Calculations on TiSnSi2O8 in Immm with GGA-PBEsol yield a formation energy of -2.53 eV per atom. Calculations on AlTiN2 in No. 123 with r²SCAN yield an elastic constant C13 of 166.1 GPa, an elastic constant C33 of 457.2 GPa and an elastic constant C44 of 213.0 GPa. With GGA-PBEsol, we obtain for NbV2TiO8 in No. 35 ([001] axis strained uniaxially by -1%) a longest distance from Ti to its first shell of neighbours of 1.999 Å and a mean transverse strain of 0.293 %. With PET-OMat-S (machine-learned potential), we obtain for Ru6NbAl in No. 123 (biaxial ε∥ = +2.4%, (001) plane) a volume of 14.6 Å³ per atom. Calculations on MnFe2Co in C2/m (-1.2% uniaxial strain along [100]) with SevenNet-0 (machine-learned potential) (remark: doubtful: it relaxed to a cell whose proportions differ from the given one's by over 8%) yield an energy relative to the unstrained cell of 2.090 meV/atom and a uniaxial stress, positive in tension of -2.277 GPa. With r²SCAN, we obtain for Nb2TaN3 in No. 11 ([001] axis strained uniaxially by -2%) a volume of 10.7 Å³ per atom. Calculations on Zn2LaBaGe2 in No. 187 with GGA-PBE yield a density of 5.933 g/cm³, a mean distance to the nearest neighbour of 2.814 Å, a lattice constant a of 4.381 Å, a lattice constant c of 9.301 Å and a mean distance from the La site to its 12 nearest neighbours of 3.272 Å. With GGA-PBEsol, we obtain for AlLuBi2O6 in No. 123 a density of 9.319 g/cm³, a mean distance to the nearest neighbour of 2.086 Å, a lattice constant a of 4.046 Å, a lattice constant c of 7.792 Å and a mean distance from the Lu site to its 6 nearest neighbours of 2.058 Å. With GGA-PBE, we obtain for ZnCu2Ni in No. 123 ([001] axis strained uniaxially by +3%) a lattice constant a of 3.565 Å, a lattice constant c of 3.818 Å, a density of 8.598 g/cm³, a mean distance to the nearest neighbour of 2.521 Å, a shortest distance from Ni to its first shell of neighbours of 2.521 Å and a longest distance from Ni to its first shell of neighbours of 2.611 Å. Experimentally, unstrained ZnCu2Ni (P4/mmm) has a = 3.635, c = 3.635 Å. With SevenNet-l3i5 (machine-learned potential), we obtain for BaSrHf2O6 in Fm-3m a shear modulus (Hill average) of 97.90 GPa, a Young's modulus (Hill average) of 244.2 GPa, an elastic constant C11 of 322.6 GPa, an elastic constant C12 of 80.03 GPa, an elastic constant C44 of 84.81 GPa and a Poisson's ratio (Hill average) of 0.247. Calculations on Mg3ZnO4 in P4/mmm with GGA-PBE yield a shear modulus (Hill average) of 102.5 GPa, a Young's modulus (Hill average) of 252.1 GPa, an energy relative to the P3m1 structure of -30.09 meV/atom, a Poisson's ratio (Hill average) of 0.230 and a longitudinal speed of sound in a polycrystal of 8.239 km/s. Calculations on ordered InAs0.25Sb0.75 in No. 156 with GGA-PBEsol yield a lattice constant a of 4.525 Å, a lattice constant c of 14.89 Å, a density of 5.659 g/cm³ and a mean distance to the nearest neighbour of 2.750 Å.